Formation energy: theory against experiment

### TlAgSe (Pnma)
| source | value | notes |
|---|---|---|
| r²SCAN+rVV10 | -0.304 eV/atom | calculated |
| GGA-PBE | -0.244 eV/atom | calculated |
| GGA-PBEsol | -0.212 eV/atom | calculated |
| PET-MAD-S 1.6 (machine-learned potential) | -0.329 eV/atom | calculated |
| HSE | -0.307 eV/atom | calculated |
| HSEsol | -0.288 eV/atom | calculated |
| r²SCAN | -0.314 eV/atom | calculated |
| PET-OMat-S (machine-learned potential) | -0.254 eV/atom | calculated |
| experiment | -74.3 kJ/mol, or -0.2567 eV/atom | formation enthalpy, 298 K, EMF |

### γ-CsPbI3 (Pnma)
| source | value | notes |
|---|---|---|
| DFT-LDA | -0.992 eV/atom | calculated |
| GGA-PBEsol | -1.209 eV/atom | calculated |
| HSE | -1.217 eV/atom | calculated |
| r²SCAN-L | -1.156 eV/atom | calculated |
| revTPSS | -1.059 eV/atom | calculated |
| PBE0 | -1.155 eV/atom | calculated |
| r²SCAN | -1.208 eV/atom | calculated |
| PET-OMAD-S (machine-learned potential) | -1.166 eV/atom | calculated |
| experiment | -538.9 kJ/mol, or -1.117 eV/atom | formation enthalpy, solution calorimetry in DMSO |

### LaGa2 (P6/mmm)
| source | value | notes |
|---|---|---|
| GGA-PBEsol | -0.722 eV/atom | calculated |
| optB88-vdW | -0.719 eV/atom | calculated |
| r²SCAN | -0.82 eV/atom | calculated |
| PET-OMat-S (machine-learned potential) | -0.696 eV/atom | calculated |
| DFT-LDA | -0.713 eV/atom | calculated |
| GGA-PBE | -0.701 eV/atom | calculated |
| vdW-DF2 | -0.581 eV/atom | calculated |
| PW91 | -0.705 eV/atom | calculated |
| experiment | -208 kJ/mol, or -0.717 eV per atom | formation enthalpy, give or take 0.025, by direct synthesis calorimetry |
| experiment | -207.6 kJ/mol, or -0.7172 eV/atom | formation enthalpy, 298 K, direct synthesis calorimetry |
| experiment | -207 kJ/mol, or -0.7151 eV/atom | formation enthalpy, 298.15 K, liquid gallium solution calorimetry |

### KBH4 (F-43m)
| source | value | notes |
|---|---|---|
| r²SCAN | -0.433 eV/atom | calculated |
| GGA-PBEsol | -0.385 eV/atom | calculated |
| r²SCAN+rVV10 | -0.433 eV/atom | calculated |
| experiment | -227 kJ/mol, or -0.392 eV/atom | formation enthalpy, cubic, 298 K |

### L12 FePd3 (Pm-3m)
| source | value | notes |
|---|---|---|
| r²SCAN0 | -0.354 eV/atom | calculated |
| GGA-PBEsol | -0.079 eV/atom | calculated |
| BEEF-vdW | -0.11 eV/atom | calculated |
| HSE | -0.346 eV/atom | calculated |
| GGA-PBE | -0.102 eV/atom | calculated |
| DFT-LDA | -0.009 eV/atom | calculated |
| r²SCAN | -0.156 eV/atom | calculated |
| the RPA on formation and cohesion (on r²SCAN's orbitals) | -0.25 eV/atom | calculated |
| experiment | -63.99 kJ/mol, or -0.1658 eV/atom | formation enthalpy, high-temperature direct synthesis calorimetry |

### (NH4)2SO4 (Pnma)
| source | value | notes |
|---|---|---|
| r²SCAN+rVV10 | -0.914 eV/atom | calculated |
| experiment | -1180.9 kJ/mol, or -0.81595 eV/atom | formation enthalpy, orthorhombic, 298 K |
| experiment | -1179.3 kJ/mol, or -0.81484 eV/atom | formation enthalpy, 298 K |
| experiment | -1178 kJ/mol, or -0.8139 eV/atom | formation enthalpy, 298 K |
| experiment | -282.1 kcal/mol, or -0.8155 eV/atom | formation enthalpy, 298 K |

### orthorhombic BaSi2 (Pnma)
| source | value | notes |
|---|---|---|
| the RPA on formation and cohesion (on r²SCAN's orbitals) | -0.41 eV/atom | calculated |
| LAK | -0.366 eV/atom | calculated |
| HSE | -0.396 eV/atom | calculated |
| r²SCAN+rVV10 | -0.468 eV/atom | calculated |
| GGA-PBEsol | -0.404 eV/atom | calculated |
| PET-OMAD-S (machine-learned potential) | -0.383 eV/atom | calculated |
| r²SCAN | -0.456 eV/atom | calculated |
| GGA-PBE | -0.357 eV/atom | calculated |
| experiment | -36.6 kcal/mol, or -0.529 eV/atom | formation enthalpy, 298 K |
| experiment | -140 kJ/mol, or -0.484 eV/atom | formation enthalpy, powder, Knudsen effusion vapour pressures |

### D019 Ni3In
| source | value | notes |
|---|---|---|
| GGA-PBEsol | -0.089 eV/atom | calculated |
| DFT-LDA | -0.117 eV/atom | calculated |
| r²SCAN | -0.06 eV/atom | calculated |
| SevenNet-l3i5 (machine-learned potential) | -0.091 eV/atom | calculated |
| AM05 | -0.103 eV/atom | calculated |
| MACE-MPA-0 (machine-learned potential) | -0.068 eV/atom | calculated |
| r²SCAN+rVV10 | -0.07 eV/atom | calculated |
| GGA-PBE | -0.064 eV/atom | calculated |
| experiment | -47.1 kJ/mol, or -0.122 eV per atom | formation enthalpy, at 298 K |
| experiment | -46.93 kJ/mol, or -0.1216 eV/atom | formation enthalpy, 298.15 K, experimental value quoted from Schmid |